Formula  Symmetry  Case  Method  Remark  Volume [Å³/atom]  experimental value
CaNiPH  P6_3mc  -  DFT (r2SCAN)  -  15  -
zirconium chromium selenide Zr3CrSe6  R-3  -  N12  -  20  -
lead silicide PbSi5  Fmm2  -  PET-OMat-S (machine-learned potential)  -  25  -
magnesium niobium oxide Mg3Nb6O11  P-3m1  (10-10) in-plane biaxial strain of +1.5%  PET-OMat-S (machine-learned potential)  -  12  unstrained Mg3Nb6O11 (P-3m1): volume 11.80 Å³/atom (diffraction)
Pt3In intermetallic  I4/mmm  ε_[110] = +1.6%, uniaxial  SevenNet-0 (machine-learned potential)  doubtful: it relaxed to a cell whose proportions differ from the given one's by over 8%  17  unstrained Pt3In (Pm-3m): volume 15.86 Å³/atom (diffraction)
SrCaMg4Al4N8  P1  (001) in-plane biaxial strain of +2.25%  SevenNet-l3i5+D3(BJ) (machine-learned potential)  -  12  -
Pb2GeCdTe4  Cmmm  -  DFT (LDA)  -  30  -
V2Rh intermetallic  I4/mmm  -  DFT (PBEsol)  -  13  -
rhodium germanide Rh8Ge  I4/mmm  (110) in-plane biaxial strain of -1.5%  CHGNet 0.3.0 (machine-learned potential)  -  14  -
titanium gallium selenide Ti6Ga2Se  Fm-3m  -  SG4  -  17  -
Ta7Mo intermetallic  P4/mmm  (001) in-plane biaxial strain of +2%  optPBE-vdW  -  18  -
barium aluminum hafnium oxide BaAl2HfO6  P2_1/c  external pressure of 2.5 GPa  PET-OMAD-S (machine-learned potential)  -  13  -
BaLi4Bi2 intermetallic  R-3m  -  r²SCAN+rVV10  -  26  -
C3H3N7O3  P-1  (100) in-plane biaxial strain of +1.6%  rVV10  -  11  unstrained C3H3N7O3 (P-1): volume 10.86 Å³/atom (150 K, diffraction)
In3Ga4N4As3  R3m  -  SevenNet-l3i5 (machine-learned potential)  -  18  -
Nb4Ir3Pt intermetallic  P2/m  -  DFT (r2SCAN)  -  16  -